{"formula": "Ir3Sn2S2", "sg": "R-3m", "xc": "SevenNet-l3i5 (machine-learned potential)", "C44 [GPa]": 31.53, "Hill-averaged Poisson ratio": 0.354, "speed of sound (longitudinal, polycrystalline) [km/s]": 3.714, "aggregate shear-wave velocity VS [km/s]": 1.766, "θD from elastic constants [K]": 223.5}
{"formula": "ordered Sc0.5In0.5N", "sg": "P-4m2", "xc": "PET-MAD-S 1.6 (machine-learned potential)", "C44 [GPa]": 70.76, "Hill-averaged Poisson ratio": 0.338, "speed of sound (longitudinal, polycrystalline) [km/s]": 6.244, "aggregate shear-wave velocity VS [km/s]": 3.088, "θD from elastic constants [K]": 417.5}
{"formula": "TaP", "sg": "P-6m2", "xc": "PET-OMAD-S (machine-learned potential)", "C44 [GPa]": 191.0, "Hill-averaged Poisson ratio": 0.260, "speed of sound (longitudinal, polycrystalline) [km/s]": 5.534, "aggregate shear-wave velocity VS [km/s]": 3.150, "θD from elastic constants [K]": 418.5}
{"formula": "ZrNi2Si2", "sg": "I4/mmm", "xc": "PET-OMAD-S (machine-learned potential)", "C44 [GPa]": 89.98, "Hill-averaged Poisson ratio": 0.324, "speed of sound (longitudinal, polycrystalline) [km/s]": 6.258, "aggregate shear-wave velocity VS [km/s]": 3.196, "θD from elastic constants [K]": 448.6}
{"formula": "hexagonal InN", "case": "at 5 GPa", "xc": "DFT-PBEsol", "C44 [GPa]": 46.36, "Hill-averaged Poisson ratio": 0.353, "speed of sound (longitudinal, polycrystalline) [km/s]": 5.629, "aggregate shear-wave velocity VS [km/s]": 2.686, "θD from elastic constants [K]": 365.7, "measured": "InN (P63mc): C44 55 GPa (film, grazing-incidence inelastic x-ray scattering); InN (P63mc) at ambient pressure: Debye temperature 660 K (298 K)"}
{"formula": "BaMg2Sb2", "sg": "P-3m1", "xc": "PET-OMAD-S (machine-learned potential)", "C44 [GPa]": 27.62, "Hill-averaged Poisson ratio": 0.238, "speed of sound (longitudinal, polycrystalline) [km/s]": 3.892, "aggregate shear-wave velocity VS [km/s]": 2.281, "θD from elastic constants [K]": 238.2}
{"formula": "GaBP2", "sg": "R3m", "xc": "PET-MAD-S 1.6 (machine-learned potential)", "C44 [GPa]": 75.59, "Hill-averaged Poisson ratio": 0.208, "Vickers hardness HV from an empirical formula [GPa]": 12.24, "speed of sound (longitudinal, polycrystalline) [km/s]": 7.646, "aggregate shear-wave velocity VS [km/s]": 4.641, "θD from elastic constants [K]": 609.6}
{"formula": "TiWCo6", "sg": "P-6m2", "xc": "PET-OMat-S (machine-learned potential)", "C44 [GPa]": 99.20, "Hill-averaged Poisson ratio": 0.277, "speed of sound (longitudinal, polycrystalline) [km/s]": 5.931, "aggregate shear-wave velocity VS [km/s]": 3.296, "θD from elastic constants [K]": 484.3}
{"formula": "chalcopyrite AgAlTe2", "xc": "PET-OMAD-S (machine-learned potential)", "C44 [GPa]": 22.29, "highest Γ-point phonon frequency of the simulation cell [cm-1]": 309.4, "Hill-averaged Poisson ratio": 0.346, "speed of sound (longitudinal, polycrystalline) [km/s]": 3.582, "aggregate shear-wave velocity VS [km/s]": 1.738, "θD from elastic constants [K]": 187.1}
{"formula": "BaHg", "sg": "Pm-3m", "xc": "DFT-PBEsol", "C44 [GPa]": 19.01, "Hill-averaged Poisson ratio": 0.259, "speed of sound (longitudinal, polycrystalline) [km/s]": 2.489, "aggregate shear-wave velocity VS [km/s]": 1.419, "θD from elastic constants [K]": 144.8}
{"formula": "LiIrGa2", "sg": "Fm-3m", "xc": "DFT-PBEsol", "C44 [GPa]": 89.06, "Hill-averaged Poisson ratio": 0.359}
{"formula": "HgZn2Se2Te", "sg": "P3m1", "xc": "DFT-PBEsol", "C44 [GPa]": 18.41, "Hill-averaged Poisson ratio": 0.331, "speed of sound (longitudinal, polycrystalline) [km/s]": 3.548, "aggregate shear-wave velocity VS [km/s]": 1.784, "θD from elastic constants [K]": 200.3}